DFT results

WC-type niobium(III) nitride by PBE → average volume per atom 11 Å^3/atom [measured: volume = 10.44 Å³/atom (diffraction)]
K5NBr2 (P4/mmm), at 1 GPa by PBE → average volume per atom 32 Å^3/atom
CdHgPF (P-6m2) by LDA → average volume per atom 20 Å^3/atom
NaCl-type mercury(II) telluride, at 0.5 GPa by WC → average volume per atom 27 Å^3/atom [measured: HgTe (F-43m) at ambient pressure: volume = 33.50 Å³/atom (diffraction)]
indium monoarsenide (Immm) by PBEsol → average volume per atom 23 Å^3/atom [measured: InAs (F-43m): volume = 27.79 Å³/atom (diffraction)]
Zn2SeTe (P-4m2) by PET-OMat-S+D3(BJ) (machine-learned potential) → average volume per atom 25 Å^3/atom
AgCuCl2 (R-3m), at 12 GPa by PET-OMat-S (machine-learned potential) → average volume per atom 16 Å^3/atom
PdNiSi2 (P21/m) by SevenNet-l3i5 (machine-learned potential) → average volume per atom 14 Å^3/atom